When CaAu3Al2 in P6/mmm, no. 191 is calculated with PET-OMAD-S (machine-learned potential), the highest Gamma-point phonon wavenumber of the calculated cell is 347.1 cm-1.

We ran HSE on CaCoOS in Cmc21, no. 36 (+3% shear strain between [010] and [100]) and found that its highest Gamma-point phonon wavenumber of the calculated cell is 654.7 cm-1, its largest local spin magnetic moment μ_spin is 2.443 μ_B, its strain-induced change in total energy is 1.840 meV/atom and its stress in shear is 1.148 GPa. Measurements on unstrained CaCoOS (P63mc) find an ordered moment of 2.72 μB (for Co, 8 K, neutron powder diffraction).

When CsCuTe in P21/m is calculated with MACE-MPA-0 (machine-learned potential), the highest Gamma-point phonon wavenumber of the calculated cell is 274.0 cm-1.

When CoSn2 in I4/mcm, no. 140 is calculated with PET-OMat-S (machine-learned potential), the highest Gamma-point phonon wavenumber of the calculated cell is 214.2 cm-1.

When Mg2SeS in Pmc21 is calculated with GGA-PBEsol, the highest Gamma-point phonon wavenumber of the calculated cell is 340.2 cm-1 and the mixing enthalpy with respect to P63mc MgSe and P63mc MgS is 4.051 meV/atom.

We ran PET-OMat-S (machine-learned potential) on ReAl5 in Amm2, no. 38 and found that its highest Gamma-point phonon wavenumber of the calculated cell is 392.6 cm-1.

When TiAlMoNi in Cmm2 is calculated with EAM (force field), the highest Gamma-point phonon wavenumber of the calculated cell is 279.1 cm-1.

We ran GGA-PBEsol on SbScO3 in R3m, no. 160 and found that its highest Gamma-point phonon wavenumber of the calculated cell is 718.5 cm-1.

We ran MACE-MPA-0 (machine-learned potential) on LaLu3Ag4O4 in I4mm, no. 107 and found that its highest Gamma-point phonon wavenumber of the calculated cell is 556.3 cm-1.

We ran PET-MAD-S 1.6 (machine-learned potential) on HfPb3O8 in Immm and found that its highest Gamma-point phonon wavenumber of the calculated cell is 705.4 cm-1.

We ran HSE on WAlSeS3 in Amm2 and found that its highest Gamma-point phonon wavenumber of the calculated cell is 460.8 cm-1.

When ScSb3Ga4O12 in P2, no. 3 is calculated with HSE, the highest Gamma-point phonon wavenumber of the calculated cell is 796.6 cm-1.

We ran SevenNet-l3i5 (machine-learned potential) on AgMnInS3 in P1 (-1% biaxial strain in the (001) plane) and found that its highest Gamma-point phonon wavenumber of the calculated cell is 309.9 cm-1, its strain-induced change in total energy is 1.135 meV/atom and its mean in-plane stress σ∥ (positive = tensile) is -0.756 GPa.

We ran DFT-LDA on Ca2HgGe in I4/mmm, no. 139 and found that its highest Gamma-point phonon wavenumber of the calculated cell is 223.8 cm-1.

We ran HSE on Cd2HgS2Se in Cm, no. 8 and found that its highest Gamma-point phonon wavenumber of the calculated cell is 281.9 cm-1.

When Rb2Li2TeSe in Imma, no. 74 is calculated with r²SCAN, the highest Gamma-point phonon wavenumber of the calculated cell is 338.4 cm-1 and the mixing enthalpy with respect to P4/nmm RbLiTe and P4/nmm RbLiSe is 12.14 meV/atom.